Calculated properties

formula	symmetry	case	lab value	method	remark	result
antifluorite Rb₂O	Fm-3m	-	formation enthalpy = -337 kJ/mol (cubic, 298 K)	optB86b-vdW	-	formation energy per atom -1.1 eV atom⁻¹
CdI2-type MnI₂	-	-	-	r²SCAN+D4	-	V/N 34 Å3/atom
RhSb3	Im-3	-	-	OFR2	-	isotropic modulus of rigidity 58.8 GPa; isotropic Young's modulus 148 GPa; isotropic Poisson's ratio 0.258; elastic stiffness constant C11 198 GPa; elastic stiffness constant C12 53.9 GPa; elastic stiffness constant C13 53.9 GPa
monoclinic FeTe₂O₅Br	P2₁/c	-	-	revTPSS	-	formation energy per atom -1.0 eV atom⁻¹
orthorhombic LaInO₃	Pnma	using the r²SCAN-relaxed structure	-	DD-RSH-CAM with spin-orbit coupling	-	calculated E_g 5.3 eV
Si	-	-	a = 5.431 Å (diamond cubic, 300 K)	HSE	-	lattice parameter a 5.441 angstrom
triclinic Ba₂B₁₀O₁₇	P-1	-	-	RPBE	it relaxed far from the starting structure	lattice parameter a 6.882 angstrom; b-axis length 10.413 angstrom; unit cell dimension c 10.442 angstrom; lattice angle α 74.58 °; unit-cell angle β 82.36 °; γ 71.48 °
chalcopyrite ZnGeP₂	-	-	formation enthalpy = -96.7 kJ/mol	r²SCAN-L	-	formation energy per atom -0.3 eV atom⁻¹
fluorite CdF2	Fm-3m	-	electronic permittivity = 2.4	RPBE	-	optical permittivity ε_opt 2.81
M'-type YTaO₄	-	-	volume = 12.25 Å³/atom (diffraction)	vdW-DF2	-	V/N 13 Å3/atom
trigonal FeBr₂	P-3m1	-	formation enthalpy = -251 kJ/mol (298 K)	BLYP	it relaxed far from the starting structure	formation energy per atom -0.5 eV atom⁻¹
Ni3Sn-type LaAl₃	P6₃/mmc	-	formation enthalpy = -176 kJ/mol (powder, direct calorimetry)	HSE06+D3	-	formation energy per atom -0.5 eV atom⁻¹